DFT results

GeHfO4 (Cmmm) was studied in r2SCAN, where its mean electron effective mass equals 0.37 m_e.

In3AlSb4 (Pm) was studied in HSE06, where its formation energy equals -0.23 eV/atom.

Within LDA, CsClF6 (R-3m) is found to have an elastic constant C33 of 32.26 GPa, an elastic constant C44 of 10.69 GPa, a Poisson's ratio (Hill average) of 0.344, a longitudinal speed of sound in a polycrystal of 2.950 km/s, a transverse speed of sound in a polycrystal of 1.440 km/s and an elastic Debye temperature of 192.6 K.

CaLa2Zn (P4/mmm) (ε_biax = +1.6% in the (100) plane) was studied in r2SCAN, where its density of states within about 0.2 eV of the Fermi level equals 1.092 states/eV per atom, its mean Fermi velocity equals 2.589 10⁵ m/s, its energy relative to the unstrained cell equals 2.185 meV/atom and its mean in-plane stress, positive in tension equals 0.632 GPa.

Within WC, RbScSbH (P3m1) (remark: doubtful) is found to have a mean electron effective mass of 2.45 m_e.

Pb6ZnS2Se5 (R3m) was studied in MS-PBEl (remark: doubtful: it includes the strain energy of another functional's geometry), where its formation energy equals -0.35 eV/atom.

ZrAuZn4 (P6/mmm) (ε_biax = +0.8% in the (11-20) plane) was studied in r2SCAN, where its strain normal to the (11-20) plane equals -0.575 %.

Within r2SCAN, MgSnCl6 (R-3) is found to have a density of 3.102 g/cm³, a mean distance to the nearest neighbour of 2.468 Å, a lattice constant a of 6.229 Å, a lattice constant c of 17.00 Å and a mean distance from the Cl site to its 2 nearest neighbours of 2.493 Å.

Within r2SCAN, Y2IrSi (Amm2) (+2% uniaxial strain along [001], other dimensions held) is found to have a computed band gap of 0.00 eV.

Within HSE06, ordered AgIn0.5Ga0.5S2 (I-4) is found to have a computed band gap of 1.83 eV.

Within MGGAC, TiSn5In2O2 (I4/mmm) is found to have a density of states within about 0.4 eV of the Fermi level of 0.470 states/eV per atom.

Measurements on YNbO4 (monoclinic fergusonite, C2/c) find a band gap of 4.56 eV (powder, 300 K, diffuse reflectance). Within HSE06, YNbO4 (C2/m) is found to have a computed band gap of 4.87 eV.